DFT results

r2SCAN+D3(BJ) predicts that AlCu₂InSe₄ (space group No. 164) has an electron band mass of 0.31 m0.
DFT-LDA predicts that SbInSeTe2 (space group R3m) has a formation enthalpy of -0.3 eV/atom.
DFT-LDA predicts that AlIn₃O₆ (space group No. 146) ((101̄0) in-plane biaxial strain of +2%, no out-of-plane cell relaxation) has an average distance from each atom to its closest neighbor of 2.004 angstrom, a d_min(O–first shell) of 1.919 angstrom and a distance from O to its farthest first-shell neighbor of 2.307 angstrom.
r2SCAN meta-GGA predicts that GaLi₄Ni₅ (space group No. 83) has a mean atomic volume of 11 Å3/atom.
DFT (PBEsol) predicts that CGe₄Pb₄Sn (space group No. 160) has a mean atomic volume of 28 Å3/atom.
SevenNet-l3i5 (machine-learned potential) predicts that CuAu-I ordered As₂GaIn (under biaxial strain of +0.75% in the (001) plane) has a mean atomic volume of 27 Å3/atom.
PET-MAD-S 1.6 (machine-learned potential) predicts that CuO (space group No. 131) (under biaxial strain of +1.6% in the (001) plane) has a strain energy per atom of 3.150 meV per atom and a mean in-plane stress σ_∥ (positive = tensile) of 2.954 GPa.
MS2 predicts that L11 CoPt (space group R-3m) (no spin) has an electronic density of states near the Fermi level (within about 0.4 eV) of 1.199 states/eV per atom.
r2SCAN+rVV10 gives mitrofanovite Pt₃Te₄ (under biaxial strain of +3% in the (0001) plane) an electronic density of states near the Fermi level (within about 0.2 eV) of 0.328 states/eV per atom, a strain energy per atom of 23.48 meV per atom and a mean in-plane stress σ_∥ (positive = tensile) of 5.259 GPa.
r2SCAN meta-GGA predicts that W3Re (space group Immm) (+4.5% uniaxial strain along [001], other dimensions held) has an electronic density of states near the Fermi level (within about 0.2 eV) of 0.603 states/eV per atom, a mean Fermi velocity ⟨v_F⟩ of 6.231 10⁵ m/s, a strain energy per atom of 49.18 meV per atom and a stress along the uniaxial loading direction (positive for tension) of 21.48 GPa.
DFT (PBEsol) gives MnCr2S4 (space group C2/m) (+2.4% uniaxial strain along [010], other dimensions held) a total magnetic moment per atom of 0.1 μB/atom. Experiment gives unstrained MnCr2S4 (Fd-3m) a saturation moment per atom of 0.1857 μB (powder, 4.2 K, magnetisation).
DFT (PBE) gives N₂RuTa (space group No. 174) (at 6 GPa) a mean atomic volume of 11 Å3/atom.
DFT (PBE) gives NiPtZr₂ (space group No. 38) (under biaxial strain of +1.5% in the (001) plane) a computed E_gap of 0.0 eV.
AM05 predicts that Bi₃Pb (space group No. 8) (remark: doubtful) has a mean Fermi velocity ⟨v_F⟩ of 8.413 10⁵ m/s.
DFT (PBEsol) predicts that CdS₄Sc₂ (space group No. 227) (remark: without LO-TO splitting) has a maximum zone-center phonon frequency (no LO-TO splitting) of 372 cm-1.
DFT-LDA gives MoNNb (space group No. 156) an electronic density of states near the Fermi level (within about 0.2 eV) of 0.592 states/eV per atom and a mean Fermi velocity ⟨v_F⟩ of 5.562 10⁵ m/s.